DFT results

optB86b-vdW predicts that Al3Fe4Ge (space group No. 123) (remark: doubtful: the run may have ended in a false, metastable or unconverged electronic or spin state) has a magnetic moment of 0.0 μ_B/atom.
HISS predicts that Ni6PtPd3 (space group No. 8) (Cm order with 41% unlike pairs) has a magnetic moment of 0.8 μ_B/atom.
PBEsol gives V2Si5C7 (space group No. 160) a magnetic moment of 0.0 μ_B/atom.
HSE06 predicts that TiCsSe2 (space group No. 15) (-3% biaxial strain in the (100) plane) has a magnetic moment of 0.2 μ_B/atom.
Experimentally, CuFe (alloy, Fm-3m) has a saturation moment per atom of 1.162 μB (0 K, saturation magnetization). LDA predicts that CuFe (space group No. 123) has a magnetic moment of 1.2 μ_B/atom.
r2SCAN gives NiUP2 (space group No. 129) a magnetic moment of 0.4 μ_B/atom.
optB86b-vdW predicts that PtFe7 (space group No. 139) has a magnetic moment of 2.3 μ_B/atom.
TM gives RuFeNa2Se6 (space group No. 148) a magnetic moment of 0.2 μ_B/atom.
WC gives GaCo5As (space group No. 123) a magnetic moment of 0.6 μ_B/atom.
TM predicts that PtCo5Mn2 (space group No. 99) has a magnetic moment of 2.0 μ_B/atom.
r²SCAN-L predicts that CdNi6Mn (space group No. 187) has a magnetic moment of 0.8 μ_B/atom.
MS1 gives RhNi5MnTa (space group No. 47) (+1.6% uniaxial strain along [010]) a magnetic moment of 0.7 μ_B/atom.